Simulation summary

* Na2US3 (C2/m), (010) surface, 11.9 Å film: r2SCAN largest spin moment on one atom 2.136 μB
* Mn3Ir(111) slab (Pm-3m), 8.2 Å thick film: PBEsol+SOC (remark: doubtful: the cells may be in different spin or electronic states, so their differences needn't come from the stated change) largest spin moment on one atom 0.946 μB
* Mn2ZnC (P63/mmc), neutral Mn-on-Zn antisite, 32-atom cell: r2SCAN (remark: doubtful: the result may have an error that comes from the set-up or the analysis) largest spin moment on one atom 3.948 μB
* BaSr2CrF8(110) slab (P-1), 3.5 Å thick film: HISS largest spin moment on one atom 3.297 μB
* EuZn2Sn2(100) slab (P4/nmm), 4.5 Å thick film: PBEsol+SOC largest spin moment on one atom 6.529 μB, largest orbital moment on one atom, in size 0.365 μB
* Li2UTe3 (C2/m): r²SCAN+SOC largest spin moment on one atom 2.116 μB, largest orbital moment on one atom, in size 1.208 μB
* La3Cu2BiO8 (P4mm): HISS largest spin moment on one atom 0.021 μB
* fergusonite yttrium orthovanadate, W substituting for Y, substitution level 1/4: PBEsol (remark: doubtful: two programs disagree under PBEsol) largest spin moment on one atom 0.968 μB
* TlMo2O2Cl7 (P-1): LDA largest spin moment on one atom 0.758 μB
* Ca3FeN3(001) slab (Cmcm), 9.9 Å thick film: HISS largest spin moment on one atom 2.463 μB
* CrSb3S8 (R-3m): HSE12s largest spin moment on one atom 2.912 μB
* BaIr (R-3m), neutral Ir vacancy, 28-atom cell: r2SCAN largest spin moment on one atom 0.519 μB
* thortveitite-type manganese pyrophosphate: LDA (remark: not the ground state) largest spin moment on one atom 4.825 μB
* TiVO4(010) slab (P21/m), 9.2 Å thick film: PBEsol largest spin moment on one atom 0.741 μB
* sodium iron trifluoride (Pnma): HISS largest spin moment on one atom 3.607 μB; vs expt.: ordered moment 4.242 μB (for Fe, powder neutron diffraction)
* TiMnGaC(10-10) slab (P63mc), 10.2 Å thick film: PBEsol (remark: doubtful) largest spin moment on one atom 2.304 μB